Simulation summary

Task: estimate the r2SCAN result for ScGaO3 (#155).
Answer: conduction-band effective mass 0.50 m₀

Q: What does r2SCAN give for WNbSi2 (#166)?
A: The density of states within about 0.2 eV of the Fermi energy is 0.693 states/eV per atom and the average Fermi velocity is 5.026 10⁵ m/s.

Q: What does revPBE+D3(BJ) give for In3GaSe4 (Pm) (-3.6% uniaxial strain along [100])?
A: The calculated minimum direct energy gap is 0.610 eV.

Task: estimate the PBE result for Hg2F (#164).
Answer: V/N 20.4 Å³ per atom

Q: What does PBEsol give for BaSiO3 (barium metasilicate) (#38) ((001) plane strained biaxially by -2%)?
A: The average in-plane stress (tensile positive) is -5.421 GPa.

Task: estimate the PBE result for Cd2SeTe (#160) (using the Hg2SeTe cell parameters).
Answer: C44 12.33 GPa, polycrystalline Poisson's ratio ν (Hill average) 0.321, polycrystalline longitudinal sound velocity 3.181 km s⁻¹, polycrystalline transverse sound velocity 1.633 km s⁻¹ and Debye temperature derived from elastic moduli 168.6 K

Q: What does PBEsol give for AuAg9In2 (#65) ([100] axis strained uniaxially by -1.6%)?
A: The V/N is 17.3 Å³ per atom.

Q: What does PET-OMat-S (machine-learned potential) give for Sc4AlN5 (#166) ([11-20] axis strained uniaxially by -0.5%)?
A: The V/N is 10.9 Å³ per atom.

Q: What does r2SCAN give for GdNaInHg (#129) (remark: doubtful)?
A: The density of states within about 0.2 eV of the Fermi energy is 0.433 states/eV per atom and the spin polarization near the Fermi level is -17.00 %.

Q: What does PBE give for hcp Ag (P63/mmc)?
A: The V/N is 17.8 Å³ per atom.
Experiment gives it a volume of 17.81 Å³/atom (diffraction).

Q: What does PBEsol give for In3PAs2 (#44)?
A: The wavenumber of the lowest-lying optical phonon at the Brillouin zone centre (negative if imaginary) is 48.42 1/cm.

Q: What does PET-MAD-S 1.6 (machine-learned potential) give for WN (P63mc)?
A: The G_VRH is 82.46 GPa, the Young's modulus E in the Hill approximation is 223.8 GPa, the C11 is 342.9 GPa, the C12 is 128.9 GPa, the C13 is 261.0 GPa and the C33 is 608.9 GPa.
In the lab, WN (phase not stated) shows a Young's modulus of 390 GPa (single crystal).

Task: estimate the RPBE result for Zn3SSeTe (#156).
Answer: formation enthalpy -0.61 eV atom⁻¹

Q: What does SevenNet-0 (machine-learned potential) give for Na2PO8F (#143) (remark: doubtful)?
A: The wavenumber of the lowest-lying optical phonon at the Brillouin zone centre (negative if imaginary) is -100.4 1/cm.

Q: What does MS2 give for zinc-blende ZnTe?
A: The V/N is 27.9 Å³ per atom.
In the lab, ZnTe (F-43m) shows a volume of 28.08 Å³/atom (diffraction).

Q: What does rigid-ion Morse (force field) give for tetragonal barium titanate ((001) plane strained biaxially by +1%) (remark: doubtful; without LO-TO splitting)?
A: The top zone-centre optical mode is 643 1/cm.
Experimentally, unstrained BaTiO3 (P4mm) has a highest zone-centre phonon of 519 cm⁻¹ (polycrystal, Raman).

Task: estimate the optB88-vdW result for HfNb2TaC4 (#160).
Answer: density of states within about 0.2 eV of the Fermi energy 0.312 states/eV per atom

Task: estimate the PBE result for GaAlN2 (#156) ((0001) plane strained biaxially by +2%).
Answer: strain energy Es 11.20 meV atom⁻¹ and average in-plane stress (tensile positive) 7.872 GPa

Q: What does PBE give for MgZnO2 (#8)?
A: The total energy with respect to the P3m1-ordered phase is -0.434 meV atom⁻¹.

Task: estimate the PBE result for BaSr2VAs3 (#64).
Answer: cell parameter a 19.46 angstrom, unit-cell edge length b 6.770 angstrom and c 12.97 angstrom

Task: estimate the MACE-MPA-0 (machine-learned potential) result for LaCuPS (#129).
Answer: V/N 19.5 Å³ per atom

Q: What does PBEsol give for MgZnSe2 (#156) (remark: without LO-TO splitting)?
A: The top zone-centre optical mode is 292 1/cm.

Task: estimate the PBE result for delta′-niobium nitride (#194) (at a pressure of 5 GPa).
Answer: V/N 10.6 Å³ per atom
When NbN (P63/mmc) at ambient pressure is measured, the volume is 10.55 Å³/atom (diffraction).

Q: What does vdW-DF give for Ge3Sn (#115)?
A: The formation enthalpy is 0.03 eV atom⁻¹.